DFT results

r2SCAN+D3(BJ)-ATM run on VGe₂ [P6₂22, hexagonal] finished: density of states within about 0.2 eV of the Fermi energy = 0.590 states/eV per atom, relative energy E_rel vs. the MoSi₂-type polymorph = -48.29 meV/atom
MS1 run on Ca₂Ni₄AgSb₃ [P4̄m2, tetragonal] finished: density of states within about 0.2 eV of the Fermi energy = 0.508 states/eV per atom
r²SCAN run on In₅N₄P [R3m, rhombohedral], +2% uniaxial strain along [11-20], other dimensions held finished: density of states within about 0.2 eV of the Fermi energy = 0.065 states/eV per atom, E_strained − E_unstrained = 3.655 meV/atom, tension-positive uniaxial stress = 3.556 GPa
SCAN run on Mn₄PdAl₅ [P4/mmm, tetragonal] finished: density of states within about 0.2 eV of the Fermi energy = 0.412 states/eV per atom, near-E_F spin polarization = -40.55 %, highest spin moment of any atom = 2.514 Bohr magnetons
r²SCAN run on VIr₃ [I4/mmm, tetragonal] finished: density of states within about 0.2 eV of the Fermi energy = 0.684 states/eV per atom, avg. Fermi velocity v_F = 4.297 10⁵ m/s, Hill-averaged shear modulus G_H = 207.6 GPa, Young's modulus E in the Hill approximation = 518.4 GPa, second-order elastic constant C11 = 531.3 GPa, second-order elastic constant C12 = 271.1 GPa
SG4 run on SnHg₂STe₂ [P3m1, trigonal] finished: density of states within about 0.2 eV of the Fermi energy = 0.067 states/eV per atom, Hill-averaged shear modulus G_H = 11.82 GPa, Young's modulus E in the Hill approximation = 31.77 GPa, second-order elastic constant C11 = 66.55 GPa, second-order elastic constant C12 = 44.18 GPa, second-order elastic constant C13 = 14.89 GPa
OFR2 run on RuCo4NiGa2 [R-3m] finished: density of states within about 0.2 eV of the Fermi energy = 0.620 states/eV per atom, near-E_F spin polarization = -30.68 %, highest spin moment of any atom = 1.500 Bohr magnetons
HSE06 run on WC-type NbN finished: density of states within about 0.2 eV of the Fermi energy = 0.026 states/eV per atom
r²SCAN run on Ir7Sn [Fm-3m], on the lattice of Pt7Sn finished: density of states within about 0.2 eV of the Fermi energy = 0.831 states/eV per atom, Hill-averaged shear modulus G_H = 138.5 GPa, Young's modulus E in the Hill approximation = 346.9 GPa, second-order elastic constant C11 = 389.9 GPa, second-order elastic constant C12 = 155.0 GPa, second-order elastic constant C44 = 154.7 GPa
GGA-PBEsol run on Ti4CrN5 [I4/mmm] finished: density of states within about 0.2 eV of the Fermi energy = 0.358 states/eV per atom, near-E_F spin polarization = -13.89 %, highest spin moment of any atom = 2.189 Bohr magnetons
LAK run on YMn₂B₆ [Immm, orthorhombic] finished: density of states within about 0.2 eV of the Fermi energy = 0.289 states/eV per atom, near-E_F spin polarization = -9.16 %, highest spin moment of any atom = 2.269 Bohr magnetons
MS-B86bl run on IrCo₂CuAl₄ [R3̄m, rhombohedral] finished: density of states within about 0.2 eV of the Fermi energy = 0.639 states/eV per atom
HISS run on Heusler MnCo₂Ge, +2% biaxial strain in the (111) plane finished: density of states within about 0.2 eV of the Fermi energy = 0.326 states/eV per atom, near-E_F spin polarization = -45.41 %, highest spin moment of any atom = 4.248 Bohr magnetons [measured: unstrained MnCo2Ge (Fm-3m): ordered moment = 3.25 μB (for Mn, XMCD)]
HSE06 run on Al4NP2Sb [Amm2], +4.5% shear strain between [010] and [001] finished: density of states within about 0.2 eV of the Fermi energy = 0.077 states/eV per atom
optPBE-vdW run on La₃Te₄ [R3̄m, rhombohedral], on the lattice of La3Se4 finished: density of states within about 0.2 eV of the Fermi energy = 0.351 states/eV per atom
LDA run on CoCu₄In [F4̄3m, cubic] finished: density of states within about 0.2 eV of the Fermi energy = 0.777 states/eV per atom, near-E_F spin polarization = -46.81 %, highest spin moment of any atom = 0.956 Bohr magnetons
r2SCAN+SOC run on Cs₂CrClBr₅ [I4mm, tetragonal], -2.4% biaxial strain in the (001) plane finished: density of states within about 0.2 eV of the Fermi energy = 0.556 states/eV per atom, highest spin moment of any atom = 2.863 Bohr magnetons, largest single-atom μ_orb (magnitude) = 0.023 Bohr magnetons
GGA-PBEsol run on beta-Sn [I41/amd] finished: density of states within about 0.2 eV of the Fermi energy = 0.467 states/eV per atom, avg. Fermi velocity v_F = 12.85 10⁵ m/s, energy difference ΔE relative to the diamond-type (A4) structure = -26.73 meV/atom
MVS run on NiCoSn₄ [I422, tetragonal] finished: density of states within about 0.2 eV of the Fermi energy = 0.367 states/eV per atom
r2SCAN+rVV10 run on V6MoFe [P4/mmm], +2.4% biaxial strain in the (001) plane finished: density of states within about 0.2 eV of the Fermi energy = 1.030 states/eV per atom
GGA-PBEsol run on Fe3PtO [Pm-3m], spins 120° order finished: density of states within about 0.2 eV of the Fermi energy = 1.448 states/eV per atom, highest spin moment of any atom = 2.304 Bohr magnetons, relative energy ΔE (FM start = 0) = 227.3 meV per Fe atom
r²SCAN run on Y₂PdPb [P2₁/m, monoclinic], on the lattice of Y2PdGe finished: density of states within about 0.2 eV of the Fermi energy = 0.289 states/eV per atom
rVV10+SOC run on TaPt₂SSe₅ [P3m1, trigonal] finished: density of states within about 0.2 eV of the Fermi energy = 0.319 states/eV per atom
vdW-DF run on MgTaRh₂ [P4/mmm, tetragonal] finished: density of states within about 0.2 eV of the Fermi energy = 0.890 states/eV per atom, avg. Fermi velocity v_F = 3.222 10⁵ m/s
r²SCAN run on Nb₅MoCo₄ [P4/mmm, tetragonal], -1% biaxial strain in the (001) plane finished: density of states within about 0.2 eV of the Fermi energy = 1.106 states/eV per atom, E_strained − E_unstrained = 3.969 meV/atom, ⟨σ_∥⟩ (tension positive) = -3.858 GPa
GGA-PBEsol run on Sc₆C [P3̄1m, trigonal] finished: density of states within about 0.2 eV of the Fermi energy = 1.706 states/eV per atom, Hill-averaged shear modulus G_H = 27.25 GPa, Young's modulus E in the Hill approximation = 71.07 GPa, second-order elastic constant C11 = 113.3 GPa, second-order elastic constant C12 = 44.59 GPa, second-order elastic constant C13 = 27.57 GPa
GGA-PBEsol run on PbHg₂Se₂Te [P3m1, trigonal] finished: density of states within about 0.2 eV of the Fermi energy = 0.256 states/eV per atom
r²SCAN run on CaLaY₂Te₄ [P2/m, monoclinic], -0.8% uniaxial strain along [001] finished: density of states within about 0.2 eV of the Fermi energy = 0.526 states/eV per atom, E_strained − E_unstrained = 0.330 meV/atom, tension-positive uniaxial stress = -0.410 GPa
LDA (VWN) run on SrMgPd₂Zn [I4̄m2, tetragonal] finished: density of states within about 0.2 eV of the Fermi energy = 0.362 states/eV per atom
OFR2 run on CsCl-type NiAl finished: density of states within about 0.2 eV of the Fermi energy = 0.420 states/eV per atom, avg. Fermi velocity v_F = 7.212 10⁵ m/s
LDA run on Hf4Ru3Zn [P4/mmm], at 4 GPa finished: density of states within about 0.2 eV of the Fermi energy = 0.279 states/eV per atom
LDA run on MnFeSe₂ [P4̄m2, tetragonal], -1.5% uniaxial strain along [001] finished: density of states within about 0.2 eV of the Fermi energy = 0.922 states/eV per atom, avg. Fermi velocity v_F = 2.329 10⁵ m/s, near-E_F spin polarization = 3.28 %, highest spin moment of any atom = 1.683 Bohr magnetons